HSE06 run on SnHg3Se4 in I-42m finished: calculated electronic band gap = 0.74 eV
mBEEF run on tetragonal FeCuBa2O3S in No. 129, biaxially strained by -1.2% in the (100) plane finished: electronic density of states near the Fermi level (within about 0.4 eV) = 0.167 states/eV per atom, near-EF spin polarization = -29.39 %, highest spin moment of any atom = 4.013 μB
LDA run on zinc-blende BP in F-43m finished: V/N = 11.3 Å³ per atom [experimental value: volume 11.77 Å³/atom (diffraction)]
r2SCAN run on monoclinic Mg3Cd3S2Te4 in No. 6 finished: calculated electronic band gap = 1.28 eV
LDA run on cubic Co2NbSi in No. 225 finished: net magnetic moment μ = 0.36 μB/atom
HSE06 run on AlGa4NAs4 in R3m finished: V/N = 20.3 Å³ per atom
PBEsol run on tetragonal ordered Tl2Cd0.5Hg0.5SiTe4 in No. 111 finished: 50th-percentile optical transition energy = 2.945 eV
HSE06 run on rhombohedral ordered Hg0.75Zn0.25S0.25Te0.75 in No. 160, under +5.4% shear between [11-20] and [0001] (remark: doubtful: the cell may not be fully relaxed) finished: calculated Eg^dir = 0.542 eV
PBEsol run on triclinic Ni4Rh3PdAs2P2 in No. 1 finished: calculated electronic band gap = 0.00 eV
LDA run on trigonal SnCd5S5Se in No. 156 finished: calculated electronic band gap = 0.00 eV
r2SCAN run on Au3Mg in I4/mmm, +1% uniaxial strain along [001] finished: unit-cell edge length a = 4.077 angstrom, cell length c = 8.338 angstrom, ρ = 14.74 g/cm³, mean nearest-neighbour (NN) spacing = 2.883 angstrom, minimum first-shell distance around Mg = 2.883 angstrom, maximum first-shell Mg–neighbour separation r_max = 2.916 angstrom
r2SCAN+D3(BJ) run on CO2 in P42/mnm finished: 50th-percentile optical transition energy = 9.874 eV